Simulation summary

Compound & Symmetry & System & Method & Remark & B0 [GPa] & observed \\
\hline
SnGe2SiO8 & Cmm2 & - & LDA & - & 253 & - \\
V2PdNiSi2 & R3m & - & PET-OMat-S (machine-learned potential) & - & 141 & - \\
rutile-type silicon(IV) oxide & - & - & PBEsol & - & 293 & bulk modulus = 313 GPa (stishovite (rutile type), fitted with K' = 1.7) \\
rock-salt zirconium(III) nitride & - & - & PBE & - & 253 & bulk modulus = 248 GPa \\
CdZn5Te6 & P3m1 & - & r²SCAN & - & 47 & - \\
TiMoC2 & P4/mmm & on the lattice of TiZrC2 & r²SCAN & - & 161 & - \\
Mg2AsH & P4/mmm & - & PBEsol & - & 62 & - \\
B3Al3As3Bi2Sb & Cm & - & MACE-MPA-0 (machine-learned potential) & - & 68 & - \\
CoCuAl2 & P4/mmm & - & PBEsol & - & 158 & - \\
RuPd2Co3Si3 & Amm2 & - & PET-OMat-S (machine-learned potential) & - & 201 & - \\
ScBi & Fm-3m & - & PBEsol & - & 65 & - \\
CoCuAl & P3m1 & - & EAM (force field) & doubtful: it relaxed to a cell whose proportions differ from the given one's by over 8% & 83 & - \\
MgCdZn2S4 & Amm2 & - & PBEsol & - & 68 & - \\
MnRu3Pt2Pd2 & Pmmm & - & MACE-MPA-0 (machine-learned potential) & not the ground state & 234 & - \\
MoFe2Al & I4/mmm & - & SevenNet-l3i5 (machine-learned potential) & doubtful & 232 & - \\
w-boron monoarsenide & - & - & PBEsol & - & 141 & BAs (zinc blende, F-43m): bulk modulus = 148 GPa \\
MgZn4Te5 & R3m & - & MACE-MPA-0+D3(BJ) (machine-learned potential) & - & 50 & - \\
Pb2SiC & Cm & - & LDA & - & 71 & - \\
Fe2Co2Ni3 & I4mm & - & EAM (force field) & - & 158 & - \\
Pb4SeTe3 & P4/mmm & - & PET-OMat-S (machine-learned potential) & - & 35 & - \\
CrFeCo4Ge2 & R-3m & - & PET-OMat-S (machine-learned potential) & - & 182 & - \\
β-mercury(II) sulfide & F-43m & - & PW91 & - & 51 & HgS (cinnabar, P3121): bulk modulus = 19.4 GPa (diamond-anvil powder XRD) \\
ZrNb2MoN4 & P3m1 & - & PET-OMat-S (machine-learned potential) & - & 279 & - \\
In6AsSb5 & Cm & - & PET-MAD-S 1.6 (machine-learned potential) & - & 45 & - \\